DFT results

vdW-DF-C09 gives an ultrathin sheet of InSbSeTe2 (#160) (1 monolayer) a theoretical minimum direct energy gap of 0.691 eV.
HSE06@PBE predicts that a thin film exposing the (100) face of Al2O3 (with a thickness of about 12 Å) has a theoretical minimum direct energy gap of 6.361 eV.
In experiments on bulk LiCaAlF6 (P-31c), the optical gap is 10.7 eV (optical absorption edge). GGA-PBEsol predicts that the (11-20) surface of LiCaAlF6 (#149) (7.5 Å thick film) has a theoretical minimum direct energy gap of 6.264 eV.
In experiments on MgZnO2 (alloy, P63mc), the band gap is 4.5 eV (film). HSE06@PBE predicts that the (010) surface of MgZnO2 (#59) (4.2 Å thick film) has a theoretical minimum direct energy gap of 3.992 eV.